compound; space group; system; functional; result; lab value
Mg3Li4Na3Cl13; P63; -; HSE06 hybrid DFT; calculated minimum vertical gap between the valence and conduction bands 6.26 eV; -
Ir5LaGe3; Pnma; element: Ge; a learned potential, harmonic, on a structure that the potential relaxed and DFT didn't; "lowest zone-center optical phonon frequency (MLIP, imaginary shown as negative) 25 1/cm; highest Γ-point phonon frequency without LO-TO splitting (machine-learning potential) 301 1/cm; lowest phonon frequency at cell-doubling wavevectors from a machine-learning potential (negative if imaginary) 14 1/cm; wavenumber of the largest imaginary mode from a machine-learned force field (written as negative, 0 if absent) 0 1/cm; maximum phonon frequency (machine-learning potential) 305 1/cm; first moment of the normalised phonon DOS from a machine-learned potential 152 1/cm"; -
B1 yttrium monoantimonide; -; -; r2SCAN meta-GGA; V/N 30 Å^3/atom; volume = 29.28 Å³/atom (diffraction)
ZnLa2O4; Cmce; -; r2SCAN meta-GGA; magnetic moment 0.0 Bohr magnetons per atom; -
HfBCl; P-3m1; -; r²SCAN+rVV10; "flat-surface solar absorptance 56 %; localised surface plasmon Q factor (−ε1/ε2) for 633 nm light 0.00; reflectance at 633 nm 32 %; polarization-dependent reflectance difference (633 nm) 3 points"; -
Sr3O4; Imm2; -; r2SCAN meta-GGA; E_form -2.6 eV atom⁻¹; -
Cd2MgLi3As3; I-4m2; -; HSE06 hybrid DFT; calculated minimum vertical gap between the valence and conduction bands 1.30 eV; -
rhombohedral bismuth(III) iodide; -; -; HSE06+D3; E_form -0.5 eV atom⁻¹; formation enthalpy = -150 kJ/mol (298 K)
CuTi4Ge; I422; -; r2SCAN meta-GGA; magnetic moment 0.0 Bohr magnetons per atom; -
HgNiCa2; Cmcm; -; r2SCAN meta-GGA; "density 5.58 g/cm³; cohesive energy per atom 2.61 eV atom⁻¹; N(EF) 0.693 per eV per atom"; -
CdZr5P4; P-3m1; -; r²SCAN, for the best-conducting or the mean polarisation; lowest plasmon energy (best-conducting or mean polarization) 18.15 eV; -
InRhLi2; F-43m; -; PBEsol with the coupling to phonons; Sommerfeld coefficient 4.11 mJ/(mol K²); -
SrPF7; P4/nmm; -; r2SCAN meta-GGA; "density 3.51 g/cm³; cohesive energy per atom 4.55 eV atom⁻¹"; -
Ba2TiOF6; Cc; -; r2SCAN meta-GGA; E_form -4.0 eV atom⁻¹; -
rock salt caesium chloride; -; -; rev-vdW-DF2; E_form -2.1 eV atom⁻¹; CsCl (Pm-3m): formation enthalpy = -443.04 kJ/mol (298 K)
AgLi3S2; Ibam; start: r²SCAN; G0W0@r²SCAN; "minimum direct gap from r²SCAN-based G₀W₀ 3.59 eV; ΔEg (direct minus fundamental, G0W0 from r²SCAN) 0.00 eV"; -
SnBaNa2S4; I-42m; -; r2SCAN meta-GGA; ε_elec from r2SCAN 4.27; -
LaKSiSe4; P21; -; HSE06 hybrid DFT; calculated VBM–CBM gap 3.0 eV; -
Ta2SnBa3O9; P63/m; -; r²SCAN+rVV10; "density 7.11 g/cm³; decomposition energy (negative if stable) 143 meV/atom; cohesive energy per atom 6.49 eV atom⁻¹"; -
MgCdS4C4N4; P21; -; an optimally tuned hybrid with spin-orbit coupling; calculated VBM–CBM gap 7.5 eV; -
NiLa2GeP; P63/mmc; -; GGA-PBEsol; "density 6.37 g/cm³; N(EF) 0.75 per eV per atom"; -
HgSb2O6; P-31m; -; HSE06 hybrid DFT; V/N 13 Å^3/atom; -
PbPdMg; F-43m; -; r2SCAN meta-GGA; magnetic moment 0.0 Bohr magnetons per atom; -
ZrThSe6; Pm; -; HSE06+D3; magnetic moment 0.0 Bohr magnetons per atom; -